With SevenNet-0 (machine-learned potential), we obtain for tetragonal bismuth chloride oxide a V/N of 21.1 Å^3/atom. In experiments on BiOCl (P4/nmm), the volume is 18.59 Å³/atom (diffraction).

Calculations on BST50 in Fm3̄m with PBEsol yield a me* of 0.55 m₀.

With r2SCAN, we obtain for Sc₃AlB in Pm3̄m (P = 6 GPa) a computed band gap of 0.00 eV.

Calculations on WMoSSe3 in Cm with GFN1-xTB (tight binding) (remark: without LO-TO splitting) yield a highest optical phonon frequency at Γ of 381 cm-1.

Calculations on V₆BiSb in P6̄m2 (biaxially strained by +1% in the (112̄0) plane) with PBEsol yield a density of states within about 0.2 eV of the Fermi energy of 0.822 states/eV per atom.

With PBE0@PBE, we obtain for lithium zinc thiophosphate in I4̄ (biaxially strained by -4.5% in the (001) plane) a computed smallest valence-to-conduction band gap at the same k-point of 4.736 eV.

Calculations on ω-hafnium with MACE-MPA-0 (machine-learned potential) yield a VRH shear modulus G of 67.05 GPa, an E_VRH of 171.8 GPa, an E − E_hcp of 34.94 meV per atom, a νH of 0.281, a polycrystalline longitudinal elastic wave velocity vl of 4.069 km s⁻¹ and a polycrystalline shear wave velocity of 2.245 km s⁻¹. Measurements on Hf (P63/mmc) find a shear modulus of 55.8 GPa (polycrystal average from elastic constants), a Poisson's ratio of 0.281 (single crystal, Hill average of measured single-crystal constants) and a longitudinal speed of sound of 3.671 km/s. Measurements on Hf (hcp, P63/mmc) find a transverse speed of sound of 2000 m/s. Measurements on Hf (hexagonal, P63/mmc) find a Young's modulus of 138 GPa (298 K).

With PBE+U, we obtain for Y₂MnAsO₇ in Imma a V/N of 11.7 Å^3/atom.

Calculations on ordered Sc₀.₅In₀.₅N in Pmm2 (biaxially strained by +0.75% in the (001) plane) with PBEsol yield a lattice parameter along the a axis of 3.262 angstrom, a b-axis length of 4.620 angstrom, a cell length c of 9.582 angstrom, a D_calc of 6.478 g/cm3, a nearest-neighbor distance averaged over all atoms of 2.256 angstrom and a shortest N–X distance (X in the first shell) of 2.206 angstrom.

Calculations on MoNiSi in F4̄3m (with the lattice vectors of NbNiSi) with PBE yield a density of states within about 0.2 eV of the Fermi energy of 0.840 states/eV per atom, a mean Fermi velocity ⟨vF⟩ of 1.877 10⁵ m/s, a spin polarization ratio near the Fermi energy of 27.18 % and a maximum spin magnetic moment on a single atom of 1.128 μ_B.

Calculations on Ti₂TaNbO₈ in Pm (biaxially strained by +0.8% in the (100) plane) with PET-OMat-S (machine-learned potential) yield a strain energy of 1.226 meV per atom and an avg. in-plane stress (+ = tension) of 2.083 GPa.

With PET-MAD-S 1.6 (machine-learned potential), we obtain for HfTi2NbN4 in P4mm (-0.75% biaxial strain in the (100) plane) a V/N of 10.4 Å^3/atom.